Calculated properties

rev-vdW-DF2 predicts that Ti3S2Se4 [No. 164] has a density of states N(E) averaged over approximately E_F ± 0.2 eV of 0.301 states/eV per atom, a G_H of 27.25 GPa, a VRH-averaged elastic modulus E of 66.77 GPa, a stiffness matrix element C11 of 123.8 GPa, a stiffness matrix element C12 of 27.61 GPa and a stiffness matrix element C13 of 15.82 GPa.
HSE06 gives C15 TaCr2 ((111) plane strained biaxially by +2.25%) (remark: without LO-TO splitting) a highest-frequency Γ mode without LO–TO splitting of 399 cm^-1.
r²SCAN+D3(BJ)-ATM gives Cu2InGaSe4 (copper indium gallium selenide) [No. 121] a calculated lowest direct bandgap of 0.156 eV.
r²SCAN+D3(BJ) gives KYSeS [No. 12] a ⟨ε_∞⟩ of 4.623 and an isotropically averaged refractive index n(λ → ∞) of 2.150.
HSE06 predicts that Rb2NaInI3Cl [No. 6] has an average distance d_avg from I to the 6 nearest atoms of 3.553 Å and an average distance d_avg from Cl to the 6 nearest atoms of 3.341 Å.
rVV10 predicts that InSe (indium selenide) [No. 12] (remark: doubtful: it relaxed to a cell whose proportions differ from the given one's by over 8%) has a lowest Γ-point phonon frequency excluding acoustic modes (imaginary reported as negative) of 50.36 cm^-1.
r2SCAN predicts that intermetallic Ti3Pd2 [No. 139] has a cell volume per atom of 16.1 Å^3/atom.
r2SCAN gives MoN2 (molybdenum nitride) [No. 187] a length of lattice vector a of 2.906 Å, a c-axis length of 3.876 Å, a density of 7.262 g cm⁻³, a mean nearest-neighbor separation of 1.624 Å and an average distance d_avg from Mo to the 6 nearest atoms of 2.087 Å.
r²SCAN+SOC gives intermetallic ScMg6Y [No. 123] a cell volume per atom of 24.1 Å^3/atom.
HSE06 gives MgCd2S2Te [No. 156] (at 6 gigapascals) a length of lattice vector a of 4.126 Å, a c-axis length of 10.22 Å, a density of 4.861 g cm⁻³, a mean nearest-neighbor separation of 2.501 Å, a shortest Te nearest-neighbour distance of 2.690 Å and a longest Te bond length in the first coordination shell of 2.693 Å.
RS-DDH predicts that K2MgGeSe4 [I-42m] (+3.6% biaxial strain in the (110) plane, other dimensions held) has a calculated lowest direct bandgap of 3.493 eV.
HISS predicts that Ca2Co2BSi [No. 71] has a cell volume per atom of 17.4 Å^3/atom.
PBEsol gives Hg2MgSeTe2 [Cm] a G_H of 13.07 GPa, a VRH-averaged elastic modulus E of 35.54 GPa, a ν_H of 0.359, a polycrystalline longitudinal elastic wave velocity v_l of 3.009 km/s, a speed of sound (shear waves, polycrystal) of 1.410 km/s and a Debye temperature derived from elastic moduli of 148.9 K.
r2SCAN gives Ba4Y3BiO10 [P1] a total (electronic + ionic) dielectric constant of 13.8.
HSE06 gives Sr2AuO2Br [No. 166] a calculated lowest direct bandgap of 3.765 eV.
EAM (force field) predicts that Pd3Pt3Ag2 [P2/m] has a bulk modulus B of 194 GPa.
PET-OMat-S (machine-learned potential) gives BaTiP2 [R-3m] (on the lattice of BaZrP2) a lowest Γ-point phonon frequency excluding acoustic modes (imaginary reported as negative) of 82.66 cm^-1.
r2SCAN gives BaSr2PbSb2O [No. 107] a cell volume per atom of 31.2 Å^3/atom.
PBEsol predicts that intermetallic ScAgCuCd [No. 216] has a bulk modulus B of 102 GPa.
r2SCAN gives hexagonal La2O3 [No. 164] a bulk modulus B of 122 GPa. Measurements on La2O3 (P-3m1) find a bulk modulus of 113 GPa (powder, high-pressure equation of state).
SevenNet-l3i5 (machine-learned potential) predicts that Ru2O3 (ruthenium oxide) [No. 15] has a cell volume per atom of 10.5 Å^3/atom.
PBEsol predicts that BeCuP (beryllium copper phosphide) [No. 166] has a bulk modulus B of 127 GPa.
PBEsol predicts that intermetallic ScCu2 [No. 191] has a ρ_0λ within the basal plane of 7.375 10⁻¹⁶ Ω m² and a product of resistivity and electron mean free path along the c direction of 12.31 10⁻¹⁶ Ω m².
MACE-MPA-0 (machine-learned potential) gives Ti7TaC4 (titanium tantalum carbide) [No. 160] (remark: without LO-TO splitting) a highest-frequency Γ mode without LO–TO splitting of 673 cm^-1.
r2SCAN gives Heusler Fe2GaV ((001) plane strained biaxially by -1.5%) (remark: doubtful) an energy relative to the unstrained structure of 7.582 meV per atom.
SevenNet-l3i5 (machine-learned potential) predicts that Cu2CdVS2Se2 [No. 42] (remark: without LO-TO splitting) has a highest-frequency Γ mode without LO–TO splitting of 369 cm^-1.
PBEsol gives Rh2ZnSi (rhodium zinc silicide) [No. 123] a stiffness matrix element C13 of 182.3 GPa, a stiffness matrix element C33 of 220.3 GPa, a stiffness matrix element C44 of 94.95 GPa, a ħω_p (directional average) of 5.357 eV, an in-plane Drude plasma frequency of 5.022 eV and a Drude plasma energy ħω_p along the c axis of 5.971 eV.
r2SCAN predicts that Ga2AlAs3 (gallium aluminum arsenide) [No. 20] has an electron effective mass of 0.09 m_0.
HSE06 predicts that Pb2CrSbO6 [No. 12] has a calculated bandgap of 2.54 eV.
AM05 gives intermetallic BaAuZn2Sn [No. 107] a cell volume per atom of 23.5 Å^3/atom.
PET-OMat-S (machine-learned potential) predicts that FeAl2 [Fmmm] has an E_form of -0.30 eV/atom. In experiments on FeAl2 (P-1), the formation enthalpy is -81.59 kJ/mol (298 K).
MS-B86bl predicts that Cr3N (chromium nitride) [No. 182] has a calculated bandgap of 0.00 eV.